{"compound": "Ni2SiO4", "space_group": "Fd-3m", "system": "-0.8% biaxial strain in the (110) plane", "experimental value": "unstrained Ni2SiO4 (Fd-3m): highest zone-centre phonon 848 cm⁻¹ (Raman)", "method": "r2SCAN", "remark": "without LO-TO splitting", "top zone-centre optical mode [cm-1]": 842}
{"compound": "RhIrCu4", "space_group": "P4/mmm, no. 123", "method": "PBEsol", "remark": "without LO-TO splitting", "top zone-centre optical mode [cm-1]": 259}
{"compound": "LaAu2Zn2B", "space_group": "P4/mmm, no. 123", "method": "PBEsol", "remark": "without LO-TO splitting", "top zone-centre optical mode [cm-1]": 400}
{"compound": "Pb4Be2S3Se3", "space_group": "C2/m", "method": "r2SCAN", "remark": "without LO-TO splitting", "top zone-centre optical mode [cm-1]": 626}
{"compound": "CsTlCu2Br3Cl", "space_group": "P1", "system": "+1.2% biaxial strain in the (001) plane", "method": "PBEsol", "remark": "without LO-TO splitting", "top zone-centre optical mode [cm-1]": 364}
{"compound": "MgCd2Zn2S5", "space_group": "Imm2, no. 44", "system": "-1% biaxial strain in the (001) plane", "method": "HSE06", "remark": "without LO-TO splitting", "top zone-centre optical mode [cm-1]": 395}
{"compound": "CaGe", "space_group": "Cmcm, no. 63", "system": "-3% biaxial strain in the (001) plane", "method": "MACE-MPA-0 (machine-learned potential)", "remark": "without LO-TO splitting", "top zone-centre optical mode [cm-1]": 236}
{"compound": "Pb2CdS2Se", "space_group": "Cm, no. 8", "method": "PBEsol", "remark": "without LO-TO splitting", "top zone-centre optical mode [cm-1]": 256}
{"compound": "MgTaRu2", "space_group": "P4/mmm, no. 123", "method": "PBEsol", "remark": "without LO-TO splitting", "top zone-centre optical mode [cm-1]": 329}
{"compound": "Zr2PtPd", "space_group": "Amm2, no. 38", "method": "PBEsol", "remark": "without LO-TO splitting", "top zone-centre optical mode [cm-1]": 190}
{"compound": "Ga2Al2P3Sb", "space_group": "C2, no. 5", "method": "PBEsol", "remark": "without LO-TO splitting", "top zone-centre optical mode [cm-1]": 430}
{"compound": "BeCu2SiS4", "space_group": "I-42m", "system": "+2% biaxial strain in the (100) plane", "method": "PBEsol", "remark": "without LO-TO splitting", "top zone-centre optical mode [cm-1]": 564}